{"compound": "ZnTe", "system": "(110)-plane biaxial strain: -3%", "experiment": "unstrained ZnTe (F-43m): volume 28.22 Å³/atom (diffraction)", "method": "bond-order (force field)", "atomic volume [A^3/atom]": 26.7}
{"compound": "BiSb", "space_group": "R3m", "method": "DFT (LDA)", "atomic volume [A^3/atom]": 31.6}
{"compound": "Ga2CdS4", "space_group": "Fd-3m, #227", "system": "under uniaxial strain of +2.4% in the [001] direction", "experiment": "unstrained Ga2CdS4 (I-4): volume 22.37 Å³/atom (diffraction)", "method": "DFT (PBEsol)", "atomic volume [A^3/atom]": 20.0}
{"compound": "Pb2Ir3La", "space_group": "P6/mmm, #191", "method": "optB88-vdW", "atomic volume [A^3/atom]": 22.0}